First-principles data

Crystal  Symmetry  System  Method  Remark  Result  observed
digallium tetrachloride  Pnna  -  PET-OMat-S (machine-learned potential)  -  volume 31.7 Å³ per atom  volume = 27.92 Å³/atom (diffraction)
PbMgSeTe  R3m  -  HSE06 hybrid DFT  -  theoretical band gap 0.89 eV  -
Ta2Co2O6F  Fd-3m  -  PBE+U  -  largest spin moment on one atom 2.740 μB  -
ordered CoGe0.25Si0.75  P2_1  -  PET-OMat-S (machine-learned potential)  -  formation energy -0.50 eV per atom  -
ordered Sn0.25Si0.75C  P3m1  -  HSE06@PBE  -  theoretical smallest direct gap 3.585 eV  -
ordered Sn0.25Si0.75  R3m  -  SCAN  -  theoretical smallest direct gap 0.595 eV  -
GaAl2P2As  Imm2  -  PET-OMAD-S (machine-learned potential)  -  formation energy -0.47 eV per atom  -
ordered WSe1.75S0.25  Cm  -1% (001) biaxial strain  GFN1-xTB (tight binding)  doubtful  electron effective mass 0.55 electron masses  -
SnSiO4  Cmmm  -  r2SCAN meta-GGA  -  volume 9.9 Å³ per atom  -
K2MnSe2O7  P-42_1m  -  r2SCAN meta-GGA  -  largest spin moment on one atom 4.480 μB  -
Ti3Pt3Ga2B  Amm2  -  r2SCAN meta-GGA  -  density of states within about 0.2 eV of the Fermi level 0.741 states/eV per atom  -
ordered Mg0.5Zn0.5Cl2  C2/m  +2.4% (100) biaxial strain  PBE+D3(BJ)  -  longest distance from Mg to its first shell of neighbours 2.524 Å; strain normal to the (100) plane -1.576 %  -